Simulation summary

Formula; Symmetry; System; Functional; Remark; Result; measured
Mo2SSe3; P3m1; +1% biaxial strain in the (0001) plane; r2SCAN+D3(BJ); -; "lattice parameter a 3.300 Å; lattice parameter c 12.78 Å; mass density 6.352 g/cm3; ⟨dNN⟩ 2.493 Å; shortest bond length from S to its first coordination sphere 2.424 Å; maximum first-shell S–neighbour separation r_max 2.424 Å"; -
InBAsSb; P3m1; -; PET-MAD-S 1.6 (machine-learned potential); without LO-TO splitting; top zone-centre optical mode 597 1/cm; -
Hg2Zn2Sb2BrCl; P3m1; -; GGA-PBEsol; -; E_form -0.21 eV per atom; -
Mn2NiGaN; P4/mmm; -; r²SCAN; -; magnetic moment 1.07 μB/atom; -
CsCl-type ZrRu; -; +2.4% biaxial strain in the (001) plane; LDA; -; "mean density of states in a window of roughly ±0.2 eV centred on EF 0.353 states/eV per atom; Fermi-surface average of vF 6.324 10⁵ m/s; strain energy 23.09 meV/atom; mean in-plane stress σ∥ (positive = tensile) 9.340 GPa"; -
BaVGe2O7; Cmcm; -; PBE+U; -; volume per atom 15.1 Å3/atom; -
MgTiO3; R-3; on the lattice of MgSnO3; GGA-PBEsol; -; ε(0) 27.0; unstrained MgTiO3 (R-3): static permittivity 17 (ceramic, at 1 MHz)
HgZnBiCl; P3m1; -; LDA; -; volume per atom 29.6 Å3/atom; -
InGa3S4; P3m1; +2% biaxial strain in the (0001) plane; r2SCAN+D3(BJ); -; out-of-plane strain ε⊥ for the (0001) orientation -1.213 %; -
CaGe2; P-3m1; -; PBE+D3(BJ); -; E_form -0.53 eV per atom; -
TaNbO5; P2/m; -; GGA-PBE; -; calculated band-gap energy 2.73 eV; -
Ni4GeSi3; R3; +1.2% biaxial strain in the (0001) plane; rVV10; -; mean density of states in a window of roughly ±0.2 eV centred on EF 0.358 states/eV per atom; -
RhCuAl4; I422; -; GGA-PBEsol; -; "lattice parameter a 5.998 Å; lattice parameter c 4.991 Å; mass density 5.075 g/cm3; ⟨dNN⟩ 2.543 Å; shortest bond length from Al to its first coordination sphere 2.567 Å; maximum first-shell Al–neighbour separation r_max 3.175 Å"; -
Rb2AgCrF6; Fm-3m; -2% uniaxial strain along [110]; GGA-PBE; -; volume per atom 16.7 Å3/atom; -
Hf2N2Se; P-3m1; on the lattice of Hf2N2S; TPSS; -; electron band mass 0.43 mₑ; -
B2NP; P3m1; at 4 GPa; PBE+D3(BJ); -; "lattice parameter a 2.669 Å; lattice parameter c 17.97 Å; mass density 2.992 g/cm3; ⟨dNN⟩ 1.677 Å; shortest bond length from B to its first coordination sphere 1.527 Å; maximum first-shell B–neighbour separation r_max 1.892 Å"; -
Pb3WO5BrCl; Cmcm; -2% biaxial strain in the (010) plane; PET-OMat-S (machine-learned potential); -; "strain energy 4.541 meV/atom; mean in-plane stress σ∥ (positive = tensile) -1.786 GPa"; -
Al4NPAs2; R3m; -; PET-OMat-S (machine-learned potential); -; E_form -0.47 eV per atom; -
SnSiO4; P2_1; -0.75% uniaxial strain along [001]; GGA-PBE; -; volume per atom 18.4 Å3/atom; -
HfTiO4; I41/amd; on the lattice of HfSiO4; GGA-PBE; -; "⟨dNN⟩ 1.797 Å; average Ti-site bond length (4 nearest neighbors) 1.749 Å"; -
Ag2Cr3NbO8; R-3m; -; r²SCAN; -; magnetic moment 0.64 μB/atom; -
WMoSe4; -; nanosheet, on the lattice of WMoS4; LDA; -; electron affinity 3.97 eV; -
CdZn3O4; Amm2; +1% biaxial strain in the (001) plane; GLLB-SC; -; calculated band-gap energy 1.55 eV; CdZn3O4 (alloy, P63mc): band gap 2.46 eV (film, near-band-edge luminescence)
SiCoGe; P-62m; -; GGA-PBEsol; -; volume per atom 13.3 Å3/atom; -
MgZrF6; Fm-3m; at 5 GPa; GGA-PBE; without LO-TO splitting; top zone-centre optical mode 687 1/cm; -
Sn4GeSeTe4; R3m; at 3 GPa; GGA-PBE; doubtful: the gap is so narrow that the bands may be crossed or inverted; calculated lowest direct bandgap 0.148 eV; -
PbTe; Fm-3m; on the lattice of SnTe; WC; -; calculated lowest direct bandgap 0.469 eV; unstrained PbTe (rocksalt, Fm-3m): smallest direct gap 0.32 eV (300 K, direct)
VNbO4; Pmma; -3% uniaxial strain along [010]; GGA-PBE; -; magnetic moment 0.27 μB/atom; -
Sr2TiSnO6; P4/mmm; -; GGA-PBE; -; electron band mass 0.68 mₑ; -
SnBiSbTe4; -; nanosheet, +3% biaxial strain in its plane; PW91; -; electron affinity 4.85 eV; -
ZrO2; C2/m; -; GGA-PBEsol; -; volume per atom 14.7 Å3/atom; ZrO2 (P21/c): volume 11.73 Å³/atom (298 K, diffraction)
Ca2MgPbGe2; P-4m2; +2.4% biaxial strain in the (110) plane, other dimensions held; GGA-PBE; -; "⟨dNN⟩ 3.085 Å; shortest bond length from Ca to its first coordination sphere 3.117 Å; maximum first-shell Ca–neighbour separation r_max 3.654 Å"; -